DFT results

Crystal & Symmetry & System & Method & Remark & Result & observed \\
\hline
Cu2NiO4 & C2/c & - & r2SCAN+U & - & largest atomic moment 1.68 μB; magnetisation 0.00 T; lead of parallel spins over the best other order -12 meV per magnetic atom & - \\
Ba4CuO4 & R-3m & - & DFT-r2SCAN & the magnetic order is undecided & net moment 0.10 μB per atom & - \\
IrVO3 & Pm & - & r2SCAN+U & the magnetic order is undecided & largest atomic moment 0.87 μB; magnetisation 0.23 T; size of the spin polarisation at Fermi level 3 %; lead of parallel spins over the best other order 0.0 meV per magnetic atom & - \\
K8Te18Ti9 & Cm & - & r2SCAN+rVV10 & the magnetic order is undecided & net moment 0.23 μB per atom & - \\
Sr3Au2O4 & Pnnm & - & DFT-r2SCAN & - & density 7.20 g/cm³; energy above competing phases 74 meV/atom; cohesive energy 4.65 eV/atom & - \\
Bi2S5 & P-1 & - & r2SCAN+rVV10 & - & density 5.38 g/cm³; energy above competing phases 35 meV/atom; cohesive energy 3.21 eV/atom & - \\
B2Ni2Tc & C2/m & - & DFT-r2SCAN & - & energy of formation -0.27 eV per atom & - \\
Ti2W13Mn & R-3m & - & DFT-r2SCAN & - & energy of formation -0.01 eV per atom & - \\
Cu3Ir7Ta30 & Pmmm & compare: mixture & RPBE against the same mixture relaxed again & - & energy in RPBE above the mixture of its competing phases 37 meV per atom & - \\
Cd4CsFe5S12 & P1 & - & DFT-HSE06 & - & calculated band gap 2.11 eV & - \\
CaSn4Sr & P-3m1 & - & DFT-r2SCAN & - & shear modulus 21 GPa; Young's modulus 54 GPa & - \\
Ca3Pd2Zn9 & Immm & - & DFT-r2SCAN & - & shear modulus 29 GPa; Young's modulus 77 GPa & - \\
Sr3VO5 & Imma & - & r2SCAN+U & - & volume 16.9 Å³ per atom & - \\
O2TiV & P6_3/mmc & - & DFT-HSE06 & - & energy of formation -2.48 eV per atom & - \\
CoIr2Mn & P6_3/mmc & - & DFT-r2SCAN & - & largest atomic moment 3.64 μB; magnetisation 0.00 T; size of the spin polarisation at Fermi level 0.00 %; lead of parallel spins over the best other order -165 meV per magnetic atom & - \\
Mo4CH2 & Pbam & (100)-oriented surface & DFT-PBEsol & - & surface energy 2.92 J/m² & - \\
SSb2Se3Sn & P2_1/m & - & r2SCAN+rVV10 & - & energy of formation -0.34 eV per atom & - \\
CsFe2P4 & I4/mmm & - & DFT-r2SCAN & - & net moment 0.00 μB per atom & - \\
BaIr2O5 & P4/mmm & - & DFT-r2SCAN & - & largest atomic moment 0.37 μB; magnetisation 0.00 T; size of the spin polarisation at Fermi level 0.00 %; lead of parallel spins over the best other order -6 meV per magnetic atom & - \\
D03 Fe3Ga & Fm-3m & - & DFT-r2SCAN & - & largest atomic moment 2.71 μB; magnetisation 1.84 T; size of the spin polarisation at Fermi level 72 %; lead of parallel spins over the best other order 113 meV per magnetic atom & ordered moment 1.7 μB (for Fe) \\
NOsRe3 & P6_3mc & - & DFT-r2SCAN & - & shear modulus 236 GPa; Young's modulus 594 GPa & - \\
MnAlO3 & Pnma & - & DFT-r2SCAN & - & largest atomic moment 3.32 μB; magnetisation 0.00 T; lead of parallel spins over the best other order -3 meV per magnetic atom & - \\
Co5Pt & R32 & - & DFT-r2SCAN & - & net moment 1.60 μB per atom & - \\
Hg4NiPd5 & P4/mmm & - & DFT-r2SCAN & - & energy of formation -0.16 eV per atom & - \\
MgMo2O4 & Fd-3m & - & DFT-HSE06 & - & calculated least direct gap 2.62 eV; density 5.71 g/cm³; energy above competing phases 121 meV/atom & - \\
NiS6Sb2Sn & P2_1/c & treated as non-magnetic & r2SCAN+rVV10 & - & volume 21.9 Å³ per atom & - \\
Sc4Si & P-1 & - & DFT-r2SCAN & the magnetic order is undecided & largest atomic moment 0.45 μB; magnetisation 0.13 T; size of the spin polarisation at Fermi level 0.00 %; lead of parallel spins over the best other order 0.0 meV per magnetic atom & - \\
Mo2O4Sr & P2_1/m & - & DFT-r2SCAN & - & density 5.33 g/cm³; cohesive energy 5.69 eV/atom; states at Fermi level 0.158 per eV per atom & - \\
Ti3C2 & C2/m & - & DFT-r2SCAN & - & density 4.59 g/cm³; cohesive energy 6.76 eV/atom; states at Fermi level 0.423 per eV per atom & - \\
Cd4Li3S8V & P-4 & - & DFT-HSE06 & - & calculated band gap 1.65 eV & - \\
Co3O5Zr & Pc & - & r2SCAN+U+rVV10 & - & energy of formation -2.05 eV per atom & - \\
AgCo4Cu5La2 & Pmmm & - & DFT-r2SCAN & - & energy above competing phases 108 meV/atom; states at Fermi level 0.47 per eV per atom & - \\